Computed values

| Formula | Space group | System | Method | Result | lab value |
|---|---|---|---|---|---|
| HfGe2SiO8 | P2/m, monoclinic | - | PBEsol | hole effective mass (harmonic mean over directions) 1.625 mₑ | - |
| cuprite (Cu2O) | - | -1.5% axial strain in the [111] direction | PBE | E_strain -0.099 meV/atom; σ_uniaxial (tensile > 0) 0.058 GPa | - |
| VPt3 | Pm-3m | -1% biaxial strain in the (111) plane | PBE | net spin moment 0.31 Bohr magnetons per atom | unstrained VPt3 (Cu3Au type, Pm-3m): saturation moment per atom 0.0253 μB (atomically ordered) |
| BaCuB2O5 | C2, monoclinic | +4.5% biaxial strain parallel to (001) | PET-OMat-S (machine-learned potential) | atomic volume 14.1 Å^3/atom | unstrained BaCuB2O5 (C2): volume 13.04 Å³/atom (diffraction) |